{"formula": "TaNbSi3C5", "sg": "P3m1, #156", "case": "under 6 GPa pressure", "xc": "PET-OMat-S (machine-learned potential)", "atomic volume [A^3/atom]": 11.7}
{"formula": "Ca2CuZn", "sg": "R3m", "xc": "r2SCAN+D3(BJ)", "atomic volume [A^3/atom]": 27.0}
{"formula": "SrV2O6", "sg": "C2/m, #12", "xc": "DFT (PBEsol)", "atomic volume [A^3/atom]": 16.3, "expt.": "SrV2O6 (Pnma): volume 12.49 Å³/atom (diffraction)"}
{"formula": "La2NBi", "sg": "P4/nmm, #129", "xc": "MACE-MPA-0 (machine-learned potential)", "atomic volume [A^3/atom]": 27.7}
{"formula": "AuCd-type MoIr", "case": "(001) plane strained biaxially by +2%", "xc": "vdW-DF2", "atomic volume [A^3/atom]": 16.6, "expt.": "unstrained MoIr (Pmma): volume 14.64 Å³/atom (diffraction)"}
{"formula": "Zr7In", "sg": "Fm-3m", "xc": "PET-MAD-S 1.6 (machine-learned potential)", "atomic volume [A^3/atom]": 22.9}
{"formula": "Sr3CaS2O2", "sg": "P4/mmm", "xc": "SG4", "atomic volume [A^3/atom]": 21.7}
{"formula": "Hf2IrCu", "sg": "Fm-3m, #225", "xc": "AM05", "atomic volume [A^3/atom]": 16.7}
{"formula": "LiTlS", "sg": "P4/nmm, #129", "xc": "r2SCAN+rVV10", "atomic volume [A^3/atom]": 21.4}
{"formula": "double perovskite Ba2MgWO6", "sg": "Fm-3m", "xc": "PET-OMat-S (machine-learned potential)", "atomic volume [A^3/atom]": 13.9, "expt.": "volume 13.32 Å³/atom (diffraction)"}
{"formula": "Nb3CN2", "sg": "Amm2, #38", "xc": "DFT (PBEsol)", "atomic volume [A^3/atom]": 11.5}
{"formula": "YLuGe2O7", "sg": "C2, #5", "xc": "r2SCAN meta-GGA", "atomic volume [A^3/atom]": 13.8}
{"formula": "Hf2PdAu3", "sg": "P4mm, #99", "xc": "r2SCAN meta-GGA", "atomic volume [A^3/atom]": 17.9}
{"formula": "Cd2Pb2ZnSe5", "sg": "R3m, #160", "xc": "r2SCAN meta-GGA", "atomic volume [A^3/atom]": 30.9}
{"formula": "Ge4Si3C", "sg": "Pm, #6", "case": "(100) plane strained biaxially by -2.4%", "xc": "SG4", "atomic volume [A^3/atom]": 17.7}
{"formula": "In3As2S", "sg": "P-3m1, #164", "xc": "HSE06 hybrid DFT", "atomic volume [A^3/atom]": 22.5}
{"formula": "Al5N2PAs2", "sg": "R3m, #160", "xc": "r2SCAN meta-GGA", "atomic volume [A^3/atom]": 17.0}
{"formula": "Na3Ag3Sb2", "sg": "R-3m", "xc": "PET-OMat-S+D3(BJ) (machine-learned potential)", "atomic volume [A^3/atom]": 24.4}
{"formula": "Al3GaGeAs2Se", "sg": "Cm, #8", "xc": "MACE-MPA-0+D3(BJ) (machine-learned potential)", "atomic volume [A^3/atom]": 23.1}
{"formula": "RbMgBi", "sg": "P4/nmm, #129", "case": "(110) plane strained biaxially by -2.25%", "xc": "HSE06 hybrid DFT", "atomic volume [A^3/atom]": 34.8}
{"formula": "Tl2O2ClI", "sg": "Pmm2, #25", "case": "(001) plane strained biaxially by +3.6%", "xc": "r2SCAN+D3(BJ)", "atomic volume [A^3/atom]": 24.3}
{"formula": "BaO", "sg": "P63/mmc, #194", "xc": "SCAN+rVV10", "atomic volume [A^3/atom]": 24.5}
{"formula": "In2Ga2PAs3", "sg": "P3m1, #156", "case": "under 4 GPa pressure", "xc": "rMS-RPBEl", "atomic volume [A^3/atom]": 24.1}
{"formula": "Mg3HgS3Se", "sg": "Cm, #8", "xc": "AM05", "atomic volume [A^3/atom]": 24.3}